First-principles data

Q: What does r²SCAN+rVV10 give for LiCeBr$_5$ in I-4?
A: The net magnetic moment μ is 0.00 μB per atom.

Q: What does DFT-r2SCAN give for CaCuZn3Al in P-6m2?
A: The r2SCAN resistivity of a square wire of width 8 nm at room temperature is 18.7 uOhm cm.

Task: estimate the r²SCAN+rVV10 result for Rb2PtI6 in Fm-3m.
Answer: average volume per atom 39.0 A^3/atom
In the lab, Rb2PtI6 (Fm-3m) shows a volume of 39.20 Å³/atom (diffraction).

Task: estimate the DFT-r2SCAN result for Bi$_2$Be$_2$O$_5$ in C2/c.
Answer: net magnetic moment μ 0.00 μB per atom

Task: estimate the HSE06+D3 result for Bi$_2$GeTe$_4$ in R-3m.
Answer: average volume per atom 30.2 A^3/atom
Experimentally, Bi2GeTe4 (R-3m) has a volume of 29.61 Å³/atom (diffraction).

Q: What does r²SCAN, at 300 K with vibrations give for Na$_2$AuP in Cmcm?
A: The V(300 K) from r2SCAN with phonon contributions is 21.95 A^3/atom.

Task: estimate the DFT-r2SCAN result for wurtzite BAs (temperature: 300).
Answer: lattice thermal conductivity κ$_L$ in the c direction at room temperature from the phonon BTE with the r2SCAN functional 884.94 W/(m·K)
As measured, BAs (zincblende, F-43m) has a thermal conductivity of 1260 W/(m K) (single crystal, 298 K, isotopically pure 10B, highest of many spots, time-domain thermoreflectance).

Task: estimate the r²SCAN+rVV10 result for Na$_2$CdSiSe$_4$ in I-42m.
Answer: thermal pressure coefficient at room temperature (r2SCAN) 2.52 MPa/K and adiabatic barocaloric coefficient dT/dp at room temperature from r2SCAN with van der Waals corrections 14.5 K/GPa

Q: What does DFT-r2SCAN give for RuBe$_3$ in Fm-3m?
A: The net magnetic moment μ is 0.00 μB per atom.

Q: What does DFT-PBE give for USi$_3$ in Pm-3m?
A: The net magnetic moment μ is 0.00 μB per atom.

Task: estimate the DFT-PBE result for SrGa$_3$Si in I4mm.
Answer: average volume per atom 21.4 A^3/atom

Q: What does r²SCAN+rVV10 give for Ba2CaHg2 in P4/mbm?
A: The average volume per atom is 37.7 A^3/atom.